## Mn2Co3NiAu2N [Fmm2], -1.5% biaxial strain in the (001) plane
MACE-MPA-0 (machine-learned potential) results
volume: 12.2 Å³ per atom

## Hf2C [P-3m1]
PBEsol results
volume: 16.1 Å³ per atom

## C2H5Cl [P21/c], at a pressure of 1 GPa
rVV10 results
volume: 9.3 Å³ per atom
measured: C2H5Cl (P21/c) at ambient pressure: volume 11.05 Å³/atom (120 K, diffraction)

## TaVGe [P-62m]
PBEsol results
volume: 15.0 Å³ per atom

## VS2 [Fd-3m]
r2SCAN results
volume: 17.8 Å³ per atom

## AgSe [I4/m]
PBEsol results
volume: 23.8 Å³ per atom

## NbW3Mo [Fmm2], ε_[010] = +1%, uniaxial
PBEsol results
volume: 16.0 Å³ per atom

## Rb3NbTe4 [I-43m]
HSE06 results
volume: 44.2 Å³ per atom

## Pt3Ag [Pmm2]
WC results
volume: 15.5 Å³ per atom
measured: Pt3Ag (Pm-3m): volume 14.83 Å³/atom (diffraction)

## Sn3GeC10 [R3m]
r2SCAN results
volume: 11.2 Å³ per atom

## CAl4Cl6O [R3m]
LDA results
volume: 23.5 Å³ per atom

## C4H5BrClN3 [P-1], ε_biax = +4.5% in the (001) plane
r2SCAN+D3(BJ) results
volume: 12.4 Å³ per atom
measured: unstrained C4H5BrClN3 (P-1): volume 11.97 Å³/atom (158 K, diffraction)